DFT results

Formula, Space group, System, Method, Remark, Theoretical smallest valence-to-conduction band gap at the same k-point [eV], measured
monoclinic AlIn3P2Sb2, No. 8, -, B3PW91, -, 1.148, -
tetragonal BaKSeBr, No. 123, -, PBEsol, -, 2.199, -
monoclinic GaAl2InAs2Sb2, No. 6, -, HISS+SOC, -, 0.887, -
wurtzite-stannite Cu2MgSiSe4, -, -, HSE06, -, 2.117, -
orthorhombic NbTaK2O6, No. 44, -2% biaxial strain parallel to (010), r2SCAN, doubtful: the cell's symmetry or starting geometry may have kept it from a lower structure, 2.277, -
rhombohedral AuSiAs, No. 160, -, PBE0, -, 2.551, -
trigonal PtZrS3Te, No. 156, -0.5% biaxial strain parallel to (0001), r2SCAN+D3(BJ), -, 0.795, -
wurtzite MgSe, -, -, HSE06, -, 3.663, "MgSe (zinc blende, F-43m): band gap 4.05 eV (300 K)"
H5NBr2, Imm2, at 6 GPa, HSE06+D3, -, 6.192, -
orthorhombic Cu2MgSiS4, No. 31, +1% biaxial strain parallel to (001), HSE06, -, 3.045, "unstrained Cu2MgSiS4 (orthorhombic, Pmn21): band gap 3.2 eV"
orthorhombic Al2GaP3, No. 21, -, HSE06, -, 2.308, -
orthorhombic GaSc3N4, No. 59, lattice fixed to that of Sc3InN4, HSE06, -, 1.565, -
rhombohedral SrB2PtO6, No. 148, pressurized to 6 GPa, revPBE0, -, 5.109, -
Ca3S2Se, P-3m1, -1.2% biaxial strain in the (10-10) plane, r2SCAN, -, 3.251, -
trigonal Sn2GeSTe2, No. 156, pressurized to 4 GPa, HSE06, -, 0.290, -
gamma-TaNO, -, +2.4% biaxial strain parallel to (100), DD-r2SCANH, -, 3.632, "unstrained TaNO (C2/m): smallest direct gap 2.59 eV (powder, optical)"